DFT results

According to PBE+D3(BJ), TiCl$_{4}$ (#13) (fixed ZrCl$_{4}$ cell) has a computed smallest direct gap of 2.477 eV. At the PBE level, Ga$_{2}$AlP$_{2}$As (#156) ((0001) biaxial strain, ε$_{∥}$ = -3.6%, ε$_{⊥}$ = 0) shows a mean distance to the nearest neighbour of 2.348 Å, a shortest distance from Al to its first shell of neighbours of 2.340 Å and a longest distance from Al to its first shell of neighbours of 2.438 Å. According to PBE, Co$_{8}$GeP$_{5}$ (#63) has a net moment of 0.00 μB/atom. At the WC level, SiGe (P-3m1) (-3% uniaxial strain along [0001]) (remark: doubtful: the gap is so narrow that the bands may be inverted) shows a hole mass (harmonic mean over directions) of 0.266 m_e. Experimentally, LiPd (P-6m2) has a volume of 13.85 Å³/atom (diffraction). At the revTPSS level, LiPd (#187) shows a volume of 13.6 Å³/atom. As measured, Bi2Al4O9 (Pbam) has a volume of 11.91 Å³/atom (300 K, diffraction). At the PET-OMat-S+D3(BJ) (machine-learned potential) level, mullite-type Bi$_{2}$Al$_{4}$O$_{9}$ shows a volume of 12.0 Å³/atom. At the vdW-DF-C09 level, HfZr$_{2}$SiO$_{8}$ (#12) (remark: doubtful: it includes the strain energy of another functional's geometry) shows an energy of formation of -3.39 eV/atom. At the AM05 level, HfPtPd2Ge2 (P2/m) shows a computed band gap of 0.00 eV. According to PBEsol, a freestanding sheet of Cr$_{3}$S$_{4}$ has a mean distance to the nearest neighbour of 2.353 Å, a height between the outermost atoms of 8.474 Å, a lattice constant a of 3.388 Å and a mean distance from the S site to its first shell of neighbours of 2.416 Å. According to PET-OMAD-S (machine-learned potential), rutile VO$_{2}$ ((001)-plane biaxial strain: +0.5%) has an energy relative to the unstrained cell of 0.636 meV/atom and a mean in-plane stress, positive in tension of 2.117 GPa. According to PBE, Sc$_{2}$InN$_{3}$ (#164) (shear strain of +2.4% between the [0001] and [1$\bar{1}$00] directions) has a hole mass (harmonic mean over directions) of 0.416 m_e, an energy relative to the unstrained cell of 2.339 meV/atom and a shear stress of 2.601 GPa. According to PBE, MgZnSn$_{2}$O$_{6}$ (#8) has a density of 5.373 g/cm³, a mean distance to the nearest neighbour of 2.011 Å, a lattice constant a of 11.32 Å, a lattice constant b of 3.252 Å, a lattice constant c of 7.509 Å and a β of the conventional cell of 109.0 °. At the LDA level, SnSi$_{4}$CGe$_{4}$ (#160) shows a volume of 19.8 Å³/atom. At the PBEsol level, TaRuO4 (Cmmm) shows an energy of formation of -1.98 eV/atom. According to rev-vdW-DF2, WTiS$_{2}$Se$_{2}$ (#156) (under an applied pressure of 6 GPa) has a volume of 17.8 Å³/atom. According to HSE06@PBE, SnGeSiSe$_{6}$ (#3) has a computed smallest direct gap of 1.052 eV. According to PBE, Mg$_{3}$Se$_{2}$Te (#186) has a computed band gap of 1.64 eV. At the PBEsol+U level, TiGeSi2O8 (P3m1) (at 20 GPa) shows a mean electron mass of 0.84 m_e. According to revPBE+D3(BJ), AlB$_{2}$P$_{3}$ (#187) has a density of states within about 0.4 eV of the Fermi level of 0.240 states/eV per atom. At the MS2 level, a sheet of Ga2SeS (+1.5% biaxial strain in its plane) (remark: doubtful) shows an electron affinity of 3.66 eV. According to PBEsol, rock-salt RbF (#225) ((110)-plane biaxial strain: -3%) has a mean electron mass of 0.47 m_e. According to LDA, MoCoAl$_{10}$ (#148) ((0001) biaxial strain, ε$_{∥}$ = +2.4%, ε$_{⊥}$ = 0) has a density of states within about 0.4 eV of the Fermi level of 0.487 states/eV per atom, an energy relative to the unstrained cell of 11.71 meV/atom and a mean in-plane stress, positive in tension of 5.106 GPa. At the PBE+U level, NaB$_{2}$VO$_{6}$ (#31) shows a volume of 13.6 Å³/atom. In the lab, GaAlO3 (alloy, R-3c) shows a band gap of 6.45 eV (film, XPS energy-loss onset). According to SCAN, GaAlO3 (R3m) has a computed smallest direct gap of 3.761 eV. At the HSE06@PBE level, ZrSi$_{2}$N$_{4}$ (#11) shows a computed smallest direct gap of 3.285 eV. When Sb (Pm-3m) is measured, the volume is 31.55 Å³/atom (diffraction). At the r2SCAN+rVV10 level, Sb (Pm-3m) shows a volume of 29.1 Å³/atom. According to SevenNet-l3i5 (machine-learned potential), TiMoSi$_{2}$ (#25) (remark: doubtful: it relaxed to a cell whose proportions differ from the given one's by over 8%) has a volume of 14.7 Å³/atom. According to PBE, Ge$_{4}$S$_{2}$SeTe (#119) has a volume of 22.7 Å³/atom. At the PBE level, FeTaP2Br2 (P-6m2) (remark: doubtful: it includes the strain energy of another functional's geometry) shows an energy of formation of -0.18 eV/atom. According to PET-OMat-S (machine-learned potential), ordered Si$_{0.875}$Ge$_{0.125}$ (#215) has a shear modulus (Hill average) of 58.85 GPa, a Young's modulus (Hill average) of 143.1 GPa, an elastic constant C11 of 143.1 GPa, an elastic constant C12 of 54.12 GPa, an elastic constant C44 of 70.95 GPa and a Poisson's ratio (Hill average) of 0.215. Measurements on InN (hexagonal, P63mc) at ambient pressure find a = 3.533, c = 5.693 Å. Measurements on InN (wurtzite, P63mc) at ambient pressure find a density of 6810 kg/m³ (300 K). At the PBEsol level, w-InN (under an applied pressure of 1.5 GPa) shows a lattice constant a of 3.525 Å, a lattice constant c of 5.693 Å, a density of 6.986 g/cm³, a mean distance to the nearest neighbour of 2.149 Å, a shortest distance from N to its first shell of neighbours of 2.149 Å and a longest distance from N to its first shell of neighbours of 2.157 Å. At the PBE level, ReMoO6 (P21/m) shows an energy of formation of -1.77 eV/atom.